Simulation summary

[CHGNet 0.3.0 (machine-learned potential)] L12 TiPt3 (space group Pm-3m): atomic volume = 15.4 Å³/atom; vs measured: volume 14.80 Å³/atom (diffraction)
[PET-MAD-S 1.6 (machine-learned potential)] TiNi (space group P-6m2): atomic volume = 13.3 Å³/atom; vs measured: TiNi (P21/m): volume 13.68 Å³/atom (diffraction)
[GFN1-xTB (tight binding)] HfGeSi4N8 (space group Pm): atomic volume = 12.2 Å³/atom
[DFT-PBE] ScNbGe2 (space group Pmn21), +0.75% biaxial strain in the (100) plane: atomic volume = 17.9 Å³/atom
[PET-OMat-S (machine-learned potential)] Sr2TiFeO6 (space group P4/mmm): atomic volume = 12.1 Å³/atom
[DFT-PBEsol] V2FeAu (space group P4/mmm), at 16 GPa: atomic volume = 12.5 Å³/atom
[GFN1-xTB (tight binding)] ZrTi5N6 (space group C2/m), [100] axis strained uniaxially by +1.2%: atomic volume = 9.3 Å³/atom
[MACE-MPA-0 (machine-learned potential)] orthorhombic tridymite (SiO2) (space group C222_1), [001] axis strained uniaxially by +2%: atomic volume = 16.1 Å³/atom; vs measured: unstrained SiO2 (C2221): volume 15.08 Å³/atom (diffraction)
[DFT-PBEsol] HfZrZn6 (space group I4mm): atomic volume = 15.8 Å³/atom
[PBE+D3(BJ)] InGa3Se4 (space group P3m1): atomic volume = 25.6 Å³/atom
[DFT-PBE] half-Heusler MgAuSn: atomic volume = 23.0 Å³/atom; vs measured: volume 21.95 Å³/atom (diffraction)
[EAM (force field)] Ag (space group Im-3m): atomic volume = 17.2 Å³/atom; vs measured: Ag (Fm-3m): volume 16.87 Å³/atom (diffraction)